Calculated properties

We ran MACE-MPA-0 (machine-learned potential) on RuMnYGe2 (space group I-4m2) and found that its bulk modulus B is 123 GPa.
As measured, Ar (solid, Fm-3m) has an electron mass of 0.45 m_e (from Wannier series of methyl iodide impurity, impurity absorption spectra). We ran GLLB-SC on bcc Ar (space group Im-3m) and found that its electron effective mass is 0.66 m_e.
When α-MoNiO4 (+1.6% biaxial strain in the (100) plane) is calculated with HSE, the mean atomic volume is 12.4 A^3/atom.
Measurements on C4H12CuN2O4 (P21/c) at ambient pressure find a volume of 8.71 Å³/atom (295 K, diffraction). We ran HSE06+D3 on C4H12CuN2O4 (space group P21/c) (at 1 GPa) and found that its mean atomic volume is 7.9 A^3/atom.
We ran r²SCAN on Ca4As2ClI (space group R3m) (R3m order with 10% unlike pairs) and found that its ΔHf is -1.51 eV/atom.
When Y3Zn2Ga (space group P-3m1) is calculated with DFT-LDA, the density of states within about 0.2 eV of the Fermi energy is 0.930 states/eV per atom.
When NbZrHf2O8 (space group P-42m) is calculated with DFT-LDA, the density of states within about 0.4 eV of the Fermi energy is 0.412 states/eV per atom.
When AlCo6Mg5 (space group Immm) is calculated with r²SCAN, the mean atomic volume is 14.3 A^3/atom.
When Fe15Pd (space group Pm-3m) is calculated with GGA-PBEsol, the ΔHf is 0.04 eV/atom.
When PtV (space group P4/nmm) is calculated with r²SCAN, the ΔHf is -0.46 eV/atom.
We ran HISS on GaMnSr (space group P4/nmm) and found that its magnetic moment is 1.33 μB per atom.
In experiments on RuP4 (P-1), the volume is 15.44 Å³/atom (diffraction). We ran r²SCAN+rVV10 on RuP4 (space group C2221) and found that its mean atomic volume is 15.4 A^3/atom.
When CH4N2Se (space group P-421m) is calculated with rVV10, the electron effective mass is 1.78 m_e.
We ran HSE on Al3Cu6NbTi2 (space group P4/mmm) and found that its calculated VBM–CBM gap is 0.00 eV.
Measurements on unstrained RhZr3 (amorphous) find a Debye temperature of 191 K (calorimetric, low-temperature specific heat). When RhZr3 (space group Pm-3n) (on the lattice of Nb3Rh) is calculated with r²SCAN, the VRH Poisson's ratio is 0.440, the polycrystalline longitudinal sound velocity is 5.376 km s⁻¹, the speed of sound (shear waves, polycrystal) is 1.763 km s⁻¹ and the ΘD (elastic) is 232.2 K.
We ran MACE-MPA-0 (machine-learned potential) on CrMn2GeS6 (space group R3) and found that its softest optical mode frequency at q = 0 (negative if unstable) is 86.27 cm^-1.
When CaSn2S3 (space group P-3m1) is calculated with HISS, the bulk modulus B is 62 GPa.
When Bi2O2Se (space group I4/mmm) (+1.5% shear strain between [001] and [100]) is calculated with DFT-LDA, the E_strain is 0.294 meV per atom and the shear stress is 0.339 GPa.
When MnMg2Se3 (space group Imm2) (at 2 GPa) is calculated with MS2, the magnetic moment is 0.83 μB per atom.
When Pd8AgAu (space group P2/m) (on the lattice of Cu8AgAu) is calculated with r²SCAN+SOC, the density of states within about 0.2 eV of the Fermi energy is 1.315 states/eV per atom.
When Sr2TeI2 (space group R-3m) is calculated with DD-PBE0, the calculated VBM–CBM gap is 4.22 eV.
We ran GGA-PBEsol on Lu2CN2O2 (space group P-3m1) and found that its hole effective mass (harmonic mean over directions) is 2.093 m_e, its VRH shear modulus G is 30.87 GPa, its E_Hill is 86.20 GPa, its stiffness matrix element C11 is 197.8 GPa and its stiffness matrix element C12 is 102.0 GPa.
When ZnGeSe (space group P3m1) (on the lattice of HgGeSe) is calculated with DFT-LDA, the density of states within about 0.2 eV of the Fermi energy is 0.347 states/eV per atom and the mean Fermi velocity ⟨vF⟩ is 6.817 10⁵ m/s.
When CH7Ga3O (space group P-1) (-2.4% biaxial strain in the (010) plane) is calculated with rVV10, the calculated VBM–CBM gap is 2.59 eV.
When Ga2F3 (space group C2/m) (at 8 GPa) is calculated with HSE, the largest F–ligand distance in the first coordination shell is 2.356 Å and the relative volume variation is -12.30 %.
As measured, As2O5 (P212121) has a volume of 12.07 Å³/atom (diffraction). We ran r²SCAN+D3(BJ) on As2O5 (space group P63/mmc) and found that its mean atomic volume is 16.0 A^3/atom.
When Cu2YMg (space group P63/mmc) is calculated with GGA-PBEsol, the ΔHf is -0.20 eV/atom.
When NdBiTe (space group P4/nmm) is calculated with GGA-PBEsol (remark: doubtful: the run may have ended in a false, metastable or unconverged electronic or spin state), the mean atomic volume is 29.7 A^3/atom.
We ran HSE on Ni2CoRuSi8 (space group R-3m) (at 9 GPa) and found that its calculated VBM–CBM gap is 0.00 eV.
We ran HSE12 on TaNiAgAl (space group F-43m) (remark: without LO-TO splitting) and found that its highest phonon wavenumber at q = 0 (without LO–TO splitting) is 309 cm^-1.
When Ni2Ir5Si2Ge2 (space group P3m1) is calculated with DFT-LDA, the mean atomic volume is 13.6 A^3/atom.
When LiGaSe2 (space group I-42d) is calculated with PET-MAD-S 1.6+D3(BJ) (machine-learned potential), the VRH shear modulus G is 19.00 GPa, the E_Hill is 49.15 GPa, the stiffness matrix element C11 is 55.16 GPa, the stiffness matrix element C12 is 27.08 GPa, the stiffness matrix element C13 is 34.18 GPa and the stiffness matrix element C33 is 56.92 GPa.